First-principles data

Experimentally, Mg0.25Zn0.75O (alloy, wurtzite, P63mc) has a band gap of 3.8 eV (film, 300 K, optical absorption).
Q: What does GGA-PBE give for the (010) surface of ordered Mg0.25Zn0.75O (Cm) (6.6 Å film)?
A: The calculated electronic band gap is 1.78 eV.

Task: estimate the PBE+D2 result for GeSb2Se2Te2 (R3m).
Answer: calculated electronic band gap 0.25 eV